## Ni4Co4Fe (space group I4/mmm)
r²SCAN results
volume: 10.7 Å³/atom

## MnZrAs (space group Pnma)
r2SCAN+rVV10 results
density: 7.48 g/cm³
energy above competing phases: 4 meV/atom
cohesive energy: 5.06 eV/atom
states at Fermi level: 0.60 per eV per atom

## Sb3AsTe3 (space group R-3m)
r²SCAN results
magnetic moment: 0.00 μB/atom

## MnAu3I6O18 (space group P-1)
a learned potential, on slabs that it relaxed and DFT didn't results
mean surface energy of the equilibrium shape, from slabs that a learned potential relaxed and DFT didn't: 0.35 J/m²
share of the equilibrium shape on its main form of face, from slabs that a learned potential relaxed and DFT didn't: 22 %
flatness of the equilibrium shape, from slabs that a learned potential relaxed and DFT didn't: 1.13
elongation of the equilibrium shape, from slabs that a learned potential relaxed and DFT didn't: 1.16
sphericity of the equilibrium shape, from slabs that a learned potential relaxed and DFT didn't: 0.913

## ZnBa2TeO6(110) surface (space group Fm-3m)
GGA-PBEsol results
surface energy: 0.97 J/m2

## PtBiS (space group P2_13)
HSE06 with spin-orbit coupling results
calculated band gap: 0.00 eV

## Ba2Ge2Te5 (space group Pna2_1)
r2SCAN+rVV10 results
density: 5.69 g/cm³
energy above competing phases: -30 meV/atom
cohesive energy: 3.82 eV/atom
experiment: density = 5.746 g/cm³ (orthorhombic, X-ray density)

## Nb3SbTe3 (space group P63/m), (12-30) surface
r2SCAN+rVV10 results
surface energy: 1.00 J/m2

## CoDyO3 (space group Pnma)
r2SCAN+U results
volume: 10.2 Å³/atom
experiment: volume = 10.35 Å³/atom (diffraction)

## MoSc(110) surface (space group Fd-3m)
r²SCAN results
work function: 3.72 eV

## LaAgTiO4 (space group P4/nmm)
r2SCAN+rVV10 results
magnetic moment: 0.00 μB/atom

## Ta3ZrGe4 (space group Pm-3m), without spin polarization
r²SCAN results
formation energy: -0.14 eV/atom